DFT results

[PBEsol] AgMg3 (P63/mmc), cell parameters taken from AgPb3: mean nearest-neighbour (NN) spacing = 3.251 angstrom, mean Mg-site bond distance (CN = 12) = 3.358 angstrom
[MACE-MPA-0 (machine-learned potential)] niobium(IV) selenide (NbSe2), ultrathin sheet: E_form = -0.86 eV per atom
[PBE+U] ScFe2VO6 (Cmc21): E_form = -2.40 eV per atom
[r2SCAN] W3Mo2 (C2/m), (001) in-plane biaxial strain of -0.8%: a-axis length = 9.930 angstrom, b-axis length = 3.139 angstrom, lattice constant c = 7.066 angstrom, crystal density = 15.72 g/cc, mean nearest-neighbour (NN) spacing = 2.722 angstrom, shortest W nearest-neighbour distance = 2.720 angstrom
[PBE] Mo2SiGe3 (Pm) (remark: doubtful: it includes the strain energy of another functional's geometry): E_form = -0.21 eV per atom
[PBEsol] Fe2GaAl (P4/mmm): net spin moment = 0.35 μB per atom
[PBE+D3(BJ)] tetragonal PbVO3, ferromagnetic configuration: net spin moment = 0.20 μB per atom
[MACE-MPA-0 (machine-learned potential)] PdNi2Si3 (P4mm): wavenumber of the lowest-lying optical phonon at the Brillouin zone centre (negative if imaginary) = 66.45 1/cm
[PBE] Hf3Mo3C4Si2 (P-3m1): E_form = -0.51 eV per atom
[GFN1-xTB (tight binding)] Ga3Al3NAs5 (Pm), uniaxial strain ε = -2.4% along [001]: strain energy = 3.555 meV per atom, stress along the uniaxial loading direction (positive for tension) = -2.320 GPa
[PBE] ZnSiP2 (I-42d), on the lattice of ZnGeP2: computed bandgap energy = 1.51 eV [experimental value: ZnSiP2 (chalcopyrite, I-42d): band gap = 2.1 eV (earlier experiments on single crystals)]
[LDA] ZrIr3B2 (P6/mmm), on the lattice of ZrCo3B2: N(E) within ~0.2 eV of EF = 0.345 states/eV per atom
[GFN1-xTB (tight binding)] B4N3P (P-6m2) (remark: doubtful: it relaxed to a cell whose proportions differ from the given one's by over 8%): wavenumber of the lowest-lying optical phonon at the Brillouin zone centre (negative if imaginary) = -738.0 1/cm
[PBE] Ti3NbSi2Ge2 (Pmmm), at 8 GPa: N(E) within ~0.2 eV of EF = 0.597 states/eV per atom
[SevenNet-0 (machine-learned potential)] Cd2SeS (Ima2): E_form = -0.63 eV per atom
[PBE] half-Heusler ScAuSn: average volume per atom = 23.0 Å³/atom [experimental value: volume = 22.04 Å³/atom (diffraction)]
[PBE] trimagnesium diphosphide (Mg3P2) (P-3m1): E_form = -0.66 eV per atom [experimental value: Mg3P2 (Ia-3): formation enthalpy = -464.6 kJ/mol (298 K, relative to white phosphorus)]
[HSE06] AlBNAs (P-6m2), cell parameters taken from AlBNP: computed bandgap energy = 0.85 eV
[HSE06@PBE] CsTlAs2F12 (P-1), (001) in-plane biaxial strain of -2.4%: computed direct band gap = 6.394 eV
[GFN1-xTB (tight binding)] In2Ga3AlP6 (Cm): average volume per atom = 23.3 Å³/atom
[revPBE] Co2Si (Fm-3m), spins ferromagnetic (remark: doubtful): N(E) within ~0.4 eV of EF = 1.258 states/eV per atom, spin polarization near the Fermi level = -26.95 %
[PBE] antiperovskite Fe3ZnC: N(E) within ~0.2 eV of EF = 0.731 states/eV per atom, spin polarization near the Fermi level = -71.97 %, largest local spin magnetic moment μ_spin = 1.462 μB
[Stillinger-Weber (force field)] Hg5S4Se (Cm): wavenumber of the lowest-lying optical phonon at the Brillouin zone centre (negative if imaginary) = 53.09 1/cm
[PBE] LuFeB3P (Pbam): net spin moment = 0.00 μB per atom
[LDA] In2Ga2N3As (Cm): electronic density of states at the Fermi level N(EF) = 0.114 states/eV per atom
[SevenNet-0 (machine-learned potential)] VWSi4 (C2/m), uniaxial strain ε = +3% along [010]: strain energy = 5.826 meV per atom, stress along the uniaxial loading direction (positive for tension) = 4.609 GPa
[PBE+D3(BJ)] In2AlAs2Sb (Imm2), +2.25% shear, axes [010] and [001]: strain energy = 1.539 meV per atom, shearing stress = 0.767 GPa
[PBEsol] WC-type niobium(III) nitride (P-6m2), pressure: 6 GPa: N(E) within ~0.2 eV of EF = 0.118 states/eV per atom
[r2SCAN] VSiC2 (P-4m2): net spin moment = 0.25 μB per atom
[PBE] Zn2HfSnN4 (Pc), under uniaxial strain of +1.5% in the [010] direction, other dimensions fixed: computed direct band gap = 1.218 eV
[MACE-MPA-0 (machine-learned potential)] Ca2STe (P-6m2): average volume per atom = 34.6 Å³/atom
[r2SCAN+D4] Cu2O (Pn-3m): bulk modulus B0 = 133 GPa [experimental value: bulk modulus = 105 GPa]